First-principles data

compound; space group; system; lab value; method; result
YTaBr2Cl6; P1; +1% uniaxial strain along [001]; -; PBE+D3(BJ); "cell parameter a 6.316 angstrom; b-axis lattice constant 6.328 angstrom; length of lattice vector c 7.610 angstrom; D_calc 3.622 g cm⁻³; mean nearest-neighbour distance 2.420 angstrom; minimum first-shell distance around Br 2.528 angstrom"
monoclinic InAl3N4; Cm, monoclinic; -; -; r2SCAN meta-GGA; "cell parameter a 11.77 angstrom; b-axis lattice constant 3.202 angstrom; length of lattice vector c 5.574 angstrom; D_calc 4.501 g cm⁻³; mean nearest-neighbour distance 1.917 angstrom; β (conventional cell) 117.8 deg"
orthorhombic Sr2Cu3InO7; Pmmm, orthorhombic; at p = 2 GPa; -; DFT (PBE); "cell parameter a 3.648 angstrom; b-axis lattice constant 3.875 angstrom; length of lattice vector c 11.46 angstrom; D_calc 6.078 g cm⁻³; mean nearest-neighbour distance 2.045 angstrom; minimum first-shell distance around In 2.319 angstrom"
monoclinic Ti3Pd4NiSi8; Pm, monoclinic; -; -; DFT (PBE); "cell parameter a 4.927 angstrom; b-axis lattice constant 3.582 angstrom; length of lattice vector c 13.42 angstrom; D_calc 6.037 g cm⁻³; mean nearest-neighbour distance 2.439 angstrom; β (conventional cell) 98.04 deg"
alpha-titanium; -; -1.6% isotropic strain within the (0001) plane; "unstrained Ti (hcp, P63/mmc): a = 2.95, c = 4.67 Å; unstrained Ti (α, hcp, P63/mmc): density = 4.507 g/cm³"; DFT (PBE); "cell parameter a 2.892 angstrom; length of lattice vector c 4.710 angstrom; D_calc 4.661 g cm⁻³; mean nearest-neighbour distance 2.887 angstrom; minimum first-shell distance around Ti 2.887 angstrom; largest Ti–ligand distance in the first coordination shell 2.892 angstrom"
Mg6SnS4Te3; Immm; -0.5% biaxial strain in the (001) plane; -; DFT (PBEsol); "cell parameter a 3.868 angstrom; b-axis lattice constant 5.714 angstrom; length of lattice vector c 27.75 angstrom; D_calc 4.199 g cm⁻³; mean nearest-neighbour distance 2.653 angstrom; minimum first-shell distance around Mg 2.552 angstrom"
tetragonal Cu4BN2Cl; P4/mmm, tetragonal; -; -; DFT (PBEsol); "cell parameter a 3.925 angstrom; length of lattice vector c 6.140 angstrom; D_calc 5.765 g cm⁻³; mean nearest-neighbour distance 1.864 angstrom"
cubic KCr4Ni3O12; Im-3, cubic; -; -; PBE+U; cell parameter a 7.397 angstrom
HfGeO4; Pmn21; -; -; DFT (PBEsol); "cell parameter a 3.834 angstrom; b-axis lattice constant 6.149 angstrom; length of lattice vector c 9.017 angstrom; D_calc 4.924 g cm⁻³; mean nearest-neighbour distance 1.828 angstrom; minimum first-shell distance around Hf 1.916 angstrom"
monoclinic TaMoN2; C2/m, monoclinic; -; -; DFT (PBE); "cell parameter a 12.59 angstrom; b-axis lattice constant 2.910 angstrom; length of lattice vector c 7.659 angstrom; D_calc 12.03 g cm⁻³; mean nearest-neighbour distance 2.194 angstrom; β (conventional cell) 115.9 deg"
hexagonal DyCo6In6; P6/mmm, hexagonal; -; -; DFT (PBE); "cell parameter a 5.309 angstrom; length of lattice vector c 9.053 angstrom"
tetragonal LaYAl2O6; I-42m, tetragonal; -; -; DFT (PBEsol); "cell parameter a 5.258 angstrom; length of lattice vector c 7.538 angstrom; D_calc 6.021 g cm⁻³; mean nearest-neighbour distance 1.993 angstrom; minimum first-shell distance around O 1.885 angstrom; largest O–ligand distance in the first coordination shell 1.899 angstrom"
monoclinic Ag3In3Bi2; Pm, monoclinic; -; -; r2SCAN meta-GGA; "cell parameter a 5.668 angstrom; b-axis lattice constant 4.553 angstrom; length of lattice vector c 7.908 angstrom; D_calc 9.074 g cm⁻³; mean nearest-neighbour distance 2.914 angstrom; β (conventional cell) 103.1 deg"
monoclinic NiAl7; C2/m, monoclinic; -2.25% isotropic strain within the (001) plane; -; DFT (PBEsol); "cell parameter a 17.51 angstrom; b-axis lattice constant 2.757 angstrom; length of lattice vector c 4.853 angstrom; D_calc 3.517 g cm⁻³; mean nearest-neighbour distance 2.635 angstrom; minimum first-shell distance around Ni 2.536 angstrom"
InGaO3; Cm; -3.6% uniaxial strain along [010]; -; DFT (PBE); "cell parameter a 13.09 angstrom; b-axis lattice constant 3.154 angstrom; length of lattice vector c 6.126 angstrom; D_calc 6.209 g cm⁻³; mean nearest-neighbour distance 1.967 angstrom; minimum first-shell distance around O 1.900 angstrom"
orthorhombic tungsten semicarbide; -; -; "a = 4.719, b = 6.017, c = 5.181 Å (single crystal, single-crystal X-ray diffraction, on the paper's own axes); W2C (phase not stated): density = 17.15 g/cm³ (given as specific gravity)"; DFT (PBE); "cell parameter a 4.750 angstrom; b-axis lattice constant 6.102 angstrom; length of lattice vector c 5.231 angstrom; D_calc 16.63 g cm⁻³; mean nearest-neighbour distance 2.115 angstrom; minimum first-shell distance around C 2.115 angstrom"